Simulation summary

| Crystal | Symmetry | System | experiment | Functional | Calculated VBM–CBM gap [eV] |
|---|---|---|---|---|---|
| CrMo3C2N2 | P-6m2, #187 | - | - | vdW-DF3-opt2 | 0.00 |
| UCo4Sn | F-43m, #216 | ε_[111] = +1%, uniaxial | - | WC | 0.00 |
| K2ZrTaS6 | Fm-3m | - | - | LDA | 0.00 |
| PtZr2S3Se3 | R3, #146 | - | - | HSE06+D3(BJ) | 1.54 |
| Zn5HgS4Se2 | P3m1, #156 | - | - | HSE06 | 1.85 |
| Mg3HfTi2Ag6 | Cmmm, #65 | ε_[100] = +2%, uniaxial | - | HSE06 | 0.00 |
| MnCo3Pd2Ni2 | P-4m2, #115 | - | - | HSE12s | 0.00 |
| MgPb3S3Se | R3m, #160 | ε_biax = +1.5% in the (0001) plane | - | HSE06 | 0.96 |
| benzene I (C6H6) | - | ε_biax = +0.75% in the (010) plane | unstrained C6H6 (Pbca): band gap 7.6 eV (lower end of the quoted range of measured gaps) | HSE06+D3(BJ) | 5.47 |
| chalcopyrite CuGaS2 | I-42d | - | band gap 2.5 eV (chalcopyrite, 298 K, direct) | HSE06 | 2.20 |
| InSb | P-6m2, #187 | - | InSb (sphalerite, F-43m): band gap 0.17 eV (300 K, direct) | TPSS | 0.00 |
| InAlTe2 | Cm | - | - | B1WC | 1.24 |
| Ag2CdSiSe2Te2 | Fmm2 | +2% biaxial strain in the (001) plane, other dimensions held | - | r2SCAN | 0.33 |
| Sc2FeVO6 | R3 | -2.4% biaxial strain in the (0001) plane, other dimensions held | - | rMS-RPBEl | 0.00 |
| Ga4AlInN6 | R3, #146 | ε_biax = -1% in the (11-20) plane | - | HSE06 | 3.09 |
| MgY2O4 | Cmce, #64 | - | - | HSEsol | 5.60 |
| SrTlO6I | P312, #149 | ε_[1-100] = -1%, uniaxial | - | PBEsol | 1.65 |
| SrP6 | Fddd, #70 | under 1 GPa | - | r2SCAN | 0.00 |
| CaHgZnSi2 | I-4m2, #119 | - | - | mBEEF | 0.00 |
| Ag2SnCl6 | R-3 | -3% biaxial strain in the (0001) plane, other dimensions held | - | HSE06+D3(BJ) | 3.28 |
| NbMoAs4 | P2/m | +2.25% shear strain between [010] and [001] | - | HSE06 | 0.00 |
| Ti2Ru7 | Fmmm | on the lattice of Ti2Al7 | - | HSE06 | 0.00 |
| InBAsSb | P4/mmm, #123 | - | - | r2SCAN | 0.00 |
| Mg5Zn | Amm2, #38 | - | - | HSEsol | 0.00 |
| Mo2Ru5 | R-3m, #166 | - | - | HSE06 | 0.00 |
| Cs6TeSO8F2 | F-43m | +3% biaxial strain in the (111) plane, other dimensions held | - | HSE06 | 4.02 |
| C4H4N2O3 | P-1, #2 | - | - | DD-r²SCANH | 5.40 |
| AgCuCl6 | R-3, #148 | - | - | SCAN+rVV10 | 0.00 |
| C14H12N2O4 | P-1, #2 | - | - | sX-LDA | 3.40 |
| SiHF3 | P63, #173 | under 8 GPa | - | r²SCANh | 10.30 |
| CdAs2 | I4122, #98 | - | band gap 1.0 eV (298 K) | HSE06 | 0.97 |
| YPt2Ge2 | P4/nmm | at 3 GPa | - | HISS+SOC | 0.00 |